DFT results

BaCaIr2Ge6 (space group Amm2), at 9 GPa by HSE → mean atomic volume 18.7 Å³ per atom
Cd5STe4 (space group I-4) by SG4 (remark: without LO-TO splitting) → maximum zone-center phonon frequency (no LO-TO splitting) 258 cm^-1
Al4NSb3 (space group I-42m), +4.5% axial strain in the [110] direction by r²SCAN → softest optical mode frequency at q = 0 (negative if unstable) 91.30 cm^-1
TiIr2Al (space group I4/mmm) by GGA-PBEsol → C13 175.7 GPa, C33 390.0 GPa, C44 127.1 GPa, polarization-averaged intraband plasma energy 4.821 eV, ab-plane unscreened plasma frequency 1.333 eV, ħω_p,c 8.135 eV
SrLaO4 (space group Cm), +2.25% (100) biaxial strain by r²SCAN → softest optical mode frequency at q = 0 (negative if unstable) 97.12 cm^-1
BaCuGa (space group P-6m2), cell parameters taken from BaPdGa by WC → D(E) averaged from about 0.2 eV below to about 0.2 eV above EF 1.027 states/eV per atom, avg. Fermi velocity vF 3.419 10⁵ m/s
LaIn (space group Cmcm) by r²SCAN → softest optical mode frequency at q = 0 (negative if unstable) 58.65 cm^-1
BaFe2PAs (space group I4mm), +0.75% axial strain in the [100] direction by r²SCAN → D(E) averaged from about 0.2 eV below to about 0.2 eV above EF 0.552 states/eV per atom, strain energy per atom 0.494 meV per atom, σ_uniaxial (tensile > 0) 1.101 GPa
In3GaPSb3 (space group R3m), at 1.5 GPa by OFR2 → D(E) averaged from about 0.2 eV below to about 0.2 eV above EF 0.036 states/eV per atom
Mg2Zn2SeTe3 (space group P-4m2) by vdW-DF → Hill shear modulus 16.85 GPa, polycrystalline Young's modulus (Hill) 44.23 GPa, C11 64.83 GPa, C12 19.71 GPa, C13 32.56 GPa
PbN3Cl (space group P21/m), +0.8% axial strain in the [001] direction by HISS → calculated minimum direct energy gap 4.201 eV
CuO (space group P3m1) by HSE → mean atomic volume 11.2 Å³ per atom [measured: CuO (C2/c): volume 10.13 Å³/atom (diffraction)]
KAgPtF6 (space group P312) by GGA-PBEsol (remark: without LO-TO splitting) → maximum zone-center phonon frequency (no LO-TO splitting) 565 cm^-1
alpha-divanadium pentoxide (space group Pmmn), +1.5% axial strain in the [010] direction by evGW0@r2SCAN → calculated E_gap 4.00 eV [measured: unstrained V2O5 (Pmmn): optical gap 2.31 eV (powder, diffuse reflectance)]
HfRu2In (space group P4/mmm) by r²SCAN → product of resistivity and electron mean free path in the ab plane 14.21 10⁻¹⁶ Ω m², ρλ along the c-axis 9.890 10⁻¹⁶ Ω m²
In2GaNSb2 (space group P3m1), +3% biaxial (11-20) strain at constant perpendicular cell length by HSE → calculated E_gap 0.00 eV
ordered MgS0.5Te0.5 (space group I-42d) by PBEsol+D3 → formation energy -1.13 eV atom⁻¹
Zn3SeTe2 (space group P63mc) by GGA-PBEsol (remark: doubtful) → direction-averaged optical dielectric constant 8.512, average lattice thermal conductivity at 300 K 9.003 W/m·K, κ_lat ⊥ c at 300 K 9.884 W/m·K, lattice contribution to the c-axis thermal conductivity at 300 K 7.239 W/m·K, average lattice thermal conductivity of the isotopically pure crystal at 300 K 9.322 W/m·K, zero-frequency electronic refractive index (directional average) 2.918
ordered AlAs0.5Sb0.5 (space group Pmm2) by r²SCAN → calculated minimum direct energy gap 0.961 eV
NbReMo2Se8 (space group Pmm2), -1.5% (010) biaxial strain by rVV10 (remark: without LO-TO splitting) → maximum zone-center phonon frequency (no LO-TO splitting) 318 cm^-1
LaAgGaIn (space group F-43m) by MACE-MPA-0 (machine-learned potential) → softest optical mode frequency at q = 0 (negative if unstable) 92.78 cm^-1
LiVCoAl (space group F-43m), +1.2% (001) biaxial strain by GGA-PBEsol → strain energy per atom 2.882 meV per atom, direction-averaged in-plane stress σip (positive for tension) 3.268 GPa
HfPt7 (space group Fm-3m) by SCAN → mean atomic volume 15.2 Å³ per atom
TaCu2Ga3 (space group P4/mmm) by GGA-PBEsol (remark: doubtful: the cell is unstable against strain in DFT) → C11 210.3 GPa, C12 89.08 GPa, C13 108.5 GPa, C33 149.7 GPa, C44 -48.35 GPa